Simulation summary

When Sr2HfZrO6 in P4/mmm is calculated with DFT (PBE), the mean atomic volume is 14.4 Å³ per atom.
We ran DFT (PBEsol) on FeCoPtNi in Pm (under uniaxial strain of -1.5% in the [100] direction) and found that its mean atomic volume is 11.9 Å³ per atom.
When wurtzite AlSb in P6₃mc is calculated with RPBE+D3, the mean atomic volume is 29.6 Å³ per atom. When AlSb (F-43m) is measured, the volume is 28.86 Å³/atom (diffraction).
We ran SevenNet-l3i5 (machine-learned potential) on GaAlO₃ in Cm and found that its mean atomic volume is 10.3 Å³ per atom.
We ran DFT (PBE) on rhombohedral Sb (under uniaxial strain of +0.5% in the [112̄0] direction) and found that its mean atomic volume is 31.8 Å³ per atom. When unstrained Sb (R-3m) is measured, the volume is 30.21 Å³/atom (299 K, diffraction).
When Hf2ZrTi2N5 in Imm2 (-1.6% biaxial strain in the (100) plane) is calculated with MACE-MPA-0 (machine-learned potential), the mean atomic volume is 10.9 Å³ per atom.
We ran PET-OMat-S (machine-learned potential) on PbCdTe₂ in R3̄m (-1.5% (0001) biaxial strain) and found that its mean atomic volume is 31.6 Å³ per atom.
We ran DFT (PBEsol) on double perovskite Ba₂CuWO₆ and found that its mean atomic volume is 13.2 Å³ per atom. When it is measured, the volume is 13.37 Å³/atom (diffraction).
When chalcopyrite CdSiAs₂ is calculated with r2SCAN meta-GGA, the mean atomic volume is 24.0 Å³ per atom.
We ran DFT (PBEsol) on Cs3Rb in Fm-3m and found that its mean atomic volume is 101.6 Å³ per atom.
We ran DFT (PBE) on CoAl2 in Cmmm and found that its mean atomic volume is 12.9 Å³ per atom.
We ran DFT-LDA on MoP in P-6m2 (-2% uniaxial strain along [11-20]) and found that its mean atomic volume is 13.8 Å³ per atom. Measurements on unstrained MoP (P-6m2) find a volume of 14.35 Å³/atom (diffraction).
We ran PET-OMat-S (machine-learned potential) on NaSmS₂ in P4/mmm (-1.6% (001) biaxial strain) and found that its mean atomic volume is 22.4 Å³ per atom.
We ran r2SCAN+D3(BJ) on SnS₂ in P4₂/nmc and found that its mean atomic volume is 25.9 Å³ per atom.
We ran DFT (PBE) on NaAlSi₂O₆ jadeite (+1.5% (001) biaxial strain) and found that its mean atomic volume is 10.7 Å³ per atom. In the lab, unstrained NaAlSi2O6 (C2/c) shows a volume of 10.03 Å³/atom (106 K, diffraction).
We ran PBE+D3(BJ) on Hf3Zr2S5Te5 in P3m1 (+1.5% biaxial strain in the (0001) plane) and found that its mean atomic volume is 25.7 Å³ per atom.
We ran r2SCAN meta-GGA on ordered GaP₀.₂₅As₀.₂₅Sb₀.₅ in P3m1 and found that its mean atomic volume is 25.1 Å³ per atom.
We ran DFT (PBE) on InGaAl2As2Sb2 in Cc and found that its mean atomic volume is 28.1 Å³ per atom.
When ordered Zn₀.₂₅Mg₀.₇₅O in P4mm is calculated with DFT-LDA, the mean atomic volume is 14.5 Å³ per atom.
We ran PBE+U on Mg₆CrNi₃O₁₂ in R32 and found that its mean atomic volume is 10.4 Å³ per atom.
We ran PET-OMAD-S (machine-learned potential) on rock-salt RbBr in Fm-3m and found that its mean atomic volume is 40.1 Å³ per atom. Experimentally, it has a volume of 40.65 Å³/atom (diffraction).
We ran r2SCAN meta-GGA on MgGeSb₂ in Pna2₁ and found that its mean atomic volume is 31.5 Å³ per atom.
When GaVC₂ in Cm (+3% (001) biaxial strain) is calculated with PET-OMAD-S (machine-learned potential), the mean atomic volume is 12.2 Å³ per atom.
When SnGe3Si2N8 in Pm is calculated with CHGNet 0.3.0 (machine-learned potential), the mean atomic volume is 12.8 Å³ per atom.
We ran DFT-LDA on ordered GaTe₀.₅Se₀.₅ in P6̄m2 (external pressure of 2 GPa) and found that its mean atomic volume is 25.1 Å³ per atom.
We ran DFT (PBE) on TiN (+3% (110) biaxial strain) and found that its mean atomic volume is 10.0 Å³ per atom. When unstrained TiN (Fm-3m) is measured, the volume is 9.51 Å³/atom (diffraction).
When In2GaAlN4 in Pm (+1% uniaxial strain along [010]) is calculated with r2SCAN meta-GGA, the mean atomic volume is 13.3 Å³ per atom.
We ran DFT (PBEsol) on CdZnSc4O8 in F-43m and found that its mean atomic volume is 12.4 Å³ per atom.
When Ga₂SiO₅ in Pnma is calculated with DFT (PBE), the mean atomic volume is 11.7 Å³ per atom.
When TiW in Cmmm (+0.8% (010) biaxial strain) is calculated with MACE-MPA-0 (machine-learned potential), the mean atomic volume is 16.2 Å³ per atom.
We ran MACE-MPA-0 (machine-learned potential) on Ga₂NP in R3m and found that its mean atomic volume is 16.2 Å³ per atom.
We ran DFT (PBE) on Sr₄GeBr₄ in P4̄3m and found that its mean atomic volume is 41.2 Å³ per atom.